Simulation summary

RPBE predicts that cubic perovskite NbO3Sr (at 5 gigapascals) (remark: without LO-TO splitting) has a maximum zone-center phonon frequency (no LO-TO splitting) of 606 cm⁻¹.
PET-OMat-S (machine-learned potential) predicts that the La-Sc compound LaSc (#123) ((001) plane strained biaxially by -1%) (remark: without LO-TO splitting) has a maximum zone-center phonon frequency (no LO-TO splitting) of 152 cm⁻¹.
DFT-r2SCAN gives KLiTe2 (potassium lithium telluride) (#194) (at 1.5 gigapascals) (remark: without LO-TO splitting) a maximum zone-center phonon frequency (no LO-TO splitting) of 209 cm⁻¹.
PBE+D3 predicts that BaIn2 (P4/nmm) (remark: without LO-TO splitting) has a maximum zone-center phonon frequency (no LO-TO splitting) of 125 cm⁻¹.
As measured, SSeW (Janus 2H-type monolayer, P3m1) has a highest zone-centre phonon of 420 cm⁻¹ (monolayer, 298 K, Raman). PET-MAD-S 1.6+D3(BJ) (machine-learned potential) gives SSeW (#164) (ε_[1-100] = -2.4%, uniaxial) (remark: without LO-TO splitting) a maximum zone-center phonon frequency (no LO-TO splitting) of 420 cm⁻¹.
DFT-PBEsol gives ScCu2AlO4 (scandium copper aluminum oxide) (#164) (remark: without LO-TO splitting) a maximum zone-center phonon frequency (no LO-TO splitting) of 760 cm⁻¹.
rVV10 predicts that Mo2SeTe3 (#156) (+2% uniaxial deformation along [0001], cell otherwise fixed) (remark: without LO-TO splitting) has a maximum zone-center phonon frequency (no LO-TO splitting) of 294 cm⁻¹.
Experimentally, MgScAlO4 (alloy, R-3m) at ambient pressure has a highest zone-centre phonon of 840 cm⁻¹ (polarised Raman scattering). PET-OMAD-S (machine-learned potential) predicts that MgScAlO4 (magnesium scandium aluminum oxide) (#160) (at 8 gigapascals) (remark: without LO-TO splitting) has a maximum zone-center phonon frequency (no LO-TO splitting) of 749 cm⁻¹.
DFT (LDA) gives BaAl2TiO6 (R32) (remark: without LO-TO splitting) a maximum zone-center phonon frequency (no LO-TO splitting) of 806 cm⁻¹.
DFT-PBE gives a two-dimensional crystal of S2Sb2SnTe2 (remark: without LO-TO splitting) a maximum zone-center phonon frequency (no LO-TO splitting) of 232 cm⁻¹.
PET-OMat-S (machine-learned potential) predicts that the Mo-Ru-Ir-Al compound MoRu2Ir2Al4 (#156) (remark: without LO-TO splitting) has a maximum zone-center phonon frequency (no LO-TO splitting) of 333 cm⁻¹.
PET-OMat-S (machine-learned potential) gives Ge3C5 (P-43m) (remark: without LO-TO splitting) a maximum zone-center phonon frequency (no LO-TO splitting) of 839 cm⁻¹.
MACE-MPA-0 (machine-learned potential) predicts that InGa2AlS6 (R3) (remark: without LO-TO splitting) has a maximum zone-center phonon frequency (no LO-TO splitting) of 336 cm⁻¹.
PET-OMat-S (machine-learned potential) gives Li2BiNbSe6 (lithium bismuth niobium selenide) (#83) (remark: without LO-TO splitting) a maximum zone-center phonon frequency (no LO-TO splitting) of 190 cm⁻¹.
MACE-MPA-0 (machine-learned potential) predicts that Al2As3Ga3InN3 (#157) (remark: without LO-TO splitting) has a maximum zone-center phonon frequency (no LO-TO splitting) of 476 cm⁻¹.
Experiment gives MgO (Fm-3m) a highest zone-centre phonon of 401 cm⁻¹ (rocksalt, powder, IR absorption). DFT-r2SCAN predicts that periclase (magnesium monoxide) (remark: without LO-TO splitting) has a maximum zone-center phonon frequency (no LO-TO splitting) of 399 cm⁻¹.